Calculated properties

When the (0001) facet of hcp rhodium (film thickness 8.7 Å) is calculated with MACE-MPA-0 (machine-learned potential), the surface energy γ is 1.80 J m-2.
We ran AM05+U on a tin atom occupying a chromium lattice site in Cr2O3 (chromia) (R-3c) (1/16 substitution) (remark: doubtful: the moment doesn't fit the electron count, so bands are partly filled on this k-mesh) and found that its net spin magnetisation per cell is 3.637 μB and its highest spin moment of any atom is 3.111 μB.
We ran PET-OMat-S+D3(BJ) (machine-learned potential) on In4SbAs2P (P-42m) and found that its bulk elastic modulus is 52 GPa.
When an aluminum atom occupying a germanium lattice site in a sheet of SnGeSSe3 (with 25% aluminum) is calculated with r2SCAN meta-GGA (remark: doubtful), the work function Φ is 6.18 eV.
When SiGeO4 (P21) is calculated with r2SCAN+D3(BJ), the theoretical band-gap energy is 5.15 eV.
We ran DFT (PBEsol) on the (11-20) facet of CoNi2Si6 (P-3m1) (film thickness 5.7 Å) and found that its DOS near E_F (about ±0.2 eV) is 0.529 states/eV per atom.
When In2Ga3As3Sb2 (Cm) is calculated with DFT (PBEsol), the unit-cell edge length a is 7.359 angstrom, the b-axis lattice constant is 4.249 angstrom and the c-axis lattice parameter is 17.62 angstrom.
We ran AM05 on an oxygen atom occupying a carbon lattice site (next to 2 Nb and 4 Ta) in TaNbCN (Pm) (with 12.5% oxygen) and found that its DOS near E_F (about ±0.4 eV) is 0.430 states/eV per atom.
When a tantalum atom occupying a hafnium lattice site (site 1 of 2) in Hf3C2N (C2/m) (1/15 substitution) is calculated with PET-OMat-S (machine-learned potential), the substitutional energy is 1.02 eV.
We ran DFT-LDA on the (11-20) surface of HfTiN2 (P-6m2) (9.0 Å film) and found that its mean nearest-neighbor separation is 2.066 angstrom, its slab thickness between the outermost nuclei is 7.573 angstrom and its minimum atomic pair distance r_min is 1.945 angstrom.
We ran DFT (PBEsol) on a neutral sulfur vacancy defect (next to 3 Cu) in a sheet of CuAl2S4 (28-atom supercell) (remark: doubtful) and found that its work function Φ is 6.26 eV.
We ran DFT (PBEsol) on FeCo5 (Cm) and found that its DOS near E_F (about ±0.4 eV) is 1.228 states/eV per atom, its spin polarisation in the vicinity of the Fermi level is -25.44 % and its highest spin moment of any atom is 2.304 μB.
When neutral hydrogen in an interstitial position in SnSi7Ge8 (I-4m2) (32-atom supercell) is calculated with r2SCAN+D3(BJ) (remark: doubtful), the net spin magnetisation per cell is 0.322 μB and the highest spin moment of any atom is 0.038 μB.
We ran DFT (PBEsol) on the (100) surface of Sn3Si2CGe4 (Imm2) (6.0 Å film) and found that its mean nearest-neighbor separation is 2.278 angstrom, its slab thickness between the outermost nuclei is 5.044 angstrom and its minimum atomic pair distance r_min is 1.783 angstrom.
We ran DFT (PBE) on a neutral Si-on-Co antisite in Co2NiSi6 (Immm) (36-atom cell) and found that its average nearest-neighbor outward relaxation at the defect site is 0.129 angstrom and its displacement d_max of the most displaced host atom is 0.142 angstrom.
In the lab, bulk ZrO2 (P21/c) shows a band gap of 5.5 eV. When the (010) facet of baddeleyite (zirconia) (film thickness 5.2 Å) is calculated with HSE06@PBE, the theoretical band-gap energy is 3.69 eV.